First-principles data

| Formula | Space group | Theory | Remark | Result | expt. |
|---|---|---|---|---|---|
| A15 triniobium germanide | - | PBE+D3 | - | lattice constant a 5.099 Å | a = 5.168 Å (cubic, X-ray diffraction) |
| Pt2B | P63/mmc | vdW-DF3-opt2 | - | volume 12.8 Å³/atom | - |
| YAuGe | P63mc | vdW-DF3-opt2 | - | energy of formation -0.89 eV/atom | - |
| vanadium aluminium carbide MAX phase | - | r²SCAN+D4 | - | energy of formation -0.61 eV/atom | formation enthalpy -188 kJ/mol (give or take 0.037, at 298 K, from a reaction's equilibrium temperature) |
| hexagonal trisodium antimonide | P63/mmc | HSE | - | computed band gap 0.98 eV | band gap 1.1 eV (hexagonal, Na3As type, n-type) |
| monoclinic tungstic oxide | P21/c | r²SCAN | - | lattice constant a 7.353 Å; lattice constant b 7.530 Å; lattice constant c 10.601 Å; cell angle β 133.18 degrees | a = 7.297, b = 7.528, c = 7.68 Å (monoclinic, powder, P21/n setting, XRD Rietveld refinement, on the paper's own axes) |
| niobium tin carbide MAX phase | - | BEEF-vdW | - | elastic constant C33 250 GPa; elastic constant C44 96.3 GPa; elastic constant C66 79.0 GPa | - |
| strontium bismuth niobium oxide | Cmc21 | r²SCAN+D4 | - | computed least direct gap 2.81 eV | band gap 3.43 eV (powder, UV-visible absorption edge) |
| pyrophanite (manganese(II) titanate) | - | HSEsol | the highest of several in any direction | LO phonon at Γ 776 cm⁻¹ | - |
| beryllium dibromide | Ibam | r²SCAN+rVV10 | - | cohesive energy 3.42 eV per atom | cohesive energy 220.1 kcal/mol, or 3.181 eV per atom |
| Fe2BP3O12 | P63/m | GGA-PBEsol | in its own antiferromagnetic order | net moment 0.00 μB/atom | - |
| natrotantite (Ta4Na2O11) | - | SCAN | - | lattice constant a 6.194 Å; lattice constant c 36.555 Å | a = 6.209, c = 36.619 Å (natrotantite) |
| potassium lead chloride | P21/c | HSE06+D3 | it relaxed far from the starting structure | bulk modulus 28 GPa | - |
| α-potassium hydrogen fluoride | - | rVV10 | - | energy of formation -2.37 eV/atom | formation enthalpy -219.98 kcal/mol (298 K) |
| skutterudite Os4CeP12 | - | LAK | - | computed band gap 0.07 eV | optical gap 0.3 eV (filled skutterudite, optical) |
| Na3Si17 | Fd-3m | r²SCAN | - | cohesive energy 4.13 eV per atom | - |
| barium magnesium tetrafluoride | Cmc21 | revPBE | - | bulk modulus 52 GPa | bulk modulus 60.65 GPa (orthorhombic, 293 K, adiabatic, Hill average of measured single-crystal constants, ultrasonic pulse) |
| rutile ferrous fluoride | P42/mnm | HSE06+D3 | D3 may have made this false | volume 12.1 Å³/atom | volume 12.17 Å³/atom (diffraction) |
| potassium trihydrogen selenite | Pbcn | SCAN | - | volume 13.0 Å³/atom | - |
| alpha-lithium iridate | - | BEEF-vdW | the same as without the splitting, since it is a metal in BEEF-vdW | highest phonon at Γ with LO-TO splitting 575 cm⁻¹ | - |
| dinickel silicide | Pnma | BLYP | it relaxed far from the starting structure | lattice constant a 5.847 Å; lattice constant b 3.549 Å; lattice constant c 6.919 Å | a = 7.061, b = 4.992, c = 3.741 Å (orthorhombic Co2Si-type, 300 K, Pbnm setting, powder x-ray diffraction, on the paper's own axes) |
| tetragonal Nb5Ge3 | - | HSEsol | - | volume 16.1 Å³/atom | - |
| kesterite CZGS | - | LAK | - | computed least direct gap 1.11 eV | band gap 2.25 eV (single crystal, spectroscopic ellipsometry at room temperature) |
| Rb2In2Te6O16 | P-1 | B3LYP | - | computed least direct gap 4.76 eV | - |
| KInSe2 | C2/c | GGA-PBE | - | energy of formation -0.92 eV/atom | - |
| L12 IrMn3 | - | RPBE | - | net moment 0.44 μB/atom | - |
| C15 LaRu2 | Fd-3m | revPBE | - | net moment 0.00 μB/atom | - |
| Ba2GaSe4 | P21/c | r²SCAN | - | lattice constant a 13.314 Å; lattice constant b 6.484 Å; lattice constant c 20.850 Å; cell angle β 104.30 degrees | a = 13.239, b = 6.431, c = 20.643 Å (single crystal, single-crystal X-ray diffraction, on the paper's own axes) |
| LiNbO3-type lithium metatantalate | - | PBE0 | - | Debye temperature 534 K | Debye temperature 452 K (single crystal, diffraction) |
| MgCu2SiS4 | Pmn21 | MS2 | - | volume 18.6 Å³/atom | volume 18.83 Å³/atom (293 K, diffraction) |
| fluorite-type lanthanum dihydride | Fm-3m | vdW-DF2 | - | energy of formation -0.71 eV/atom | formation enthalpy -208 kJ/mol (298 K) |
| Ta3N5 | Cmcm | r²SCAN+D4 | the highest polar mode's | TO phonon at Γ 860 cm⁻¹ | - |